{"compound": "RbO3", "space_group": "P2_1", "method": "DFT-HSE06", "remark": "doubtful: it relaxed to a cell whose proportions differ from the given one's by over 8%", "volume [Å³ per atom]": 18.0}
{"compound": "LaLiS2", "space_group": "R-3m", "method": "PBEsol+D3", "volume [Å³ per atom]": 21.8}
{"compound": "MgCdZnS3", "space_group": "R3m", "system": "-1% uniaxial strain along [11-20]", "method": "DFT-r2SCAN", "volume [Å³ per atom]": 22.4}
{"compound": "Hf2CN4", "space_group": "P-3m1", "system": "-1% uniaxial strain along [0001]", "method": "DFT-r2SCAN", "volume [Å³ per atom]": 12.1}
{"compound": "Ta7Pt", "space_group": "I4/mmm", "method": "DFT-PBEsol", "volume [Å³ per atom]": 17.2}
{"compound": "ScCo2Sn", "space_group": "Fm-3m", "experimental value": "volume 14.81 Å³/atom (diffraction)", "method": "DFT-PBEsol", "volume [Å³ per atom]": 14.3}
{"compound": "ScInB2N4", "space_group": "I-42m", "method": "DFT-PBEsol", "volume [Å³ per atom]": 9.6}
{"compound": "LiSrZnF6", "space_group": "P312", "system": "-0.75% biaxial strain in the (0001) plane", "method": "DFT-HSE06", "volume [Å³ per atom]": 13.5}
{"compound": "VInO4-I", "experimental value": "VInO4 (Cmcm): volume 13.53 Å³/atom (diffraction)", "method": "r2SCAN+D3(BJ)", "volume [Å³ per atom]": 13.7}
{"compound": "ZrCoGe2Si2", "space_group": "R3m", "method": "DFT-r2SCAN", "volume [Å³ per atom]": 16.3}
{"compound": "Al6AgCuW4", "space_group": "C2/m", "method": "MACE-MPA-0 (machine-learned potential)", "volume [Å³ per atom]": 14.8}
{"compound": "Sb2OSeS", "space_group": "P1", "method": "DFT-r2SCAN", "remark": "doubtful: the cells may differ in a second way, such as a distortion that only some of them made, so their differences needn't come from the stated change", "volume [Å³ per atom]": 24.2}
{"compound": "VGa3InSb5", "space_group": "R3m", "method": "DFT-r2SCAN", "volume [Å³ per atom]": 30.4}
{"compound": "Re2WS5Te", "space_group": "Cm", "method": "HSE06+D3(BJ)", "volume [Å³ per atom]": 18.0}
{"compound": "Zn3MgS2Se2", "space_group": "Pm", "method": "DFT-r2SCAN", "volume [Å³ per atom]": 21.9}
{"compound": "HfSeTe", "space_group": "P3m1", "method": "rVV10", "volume [Å³ per atom]": 28.7}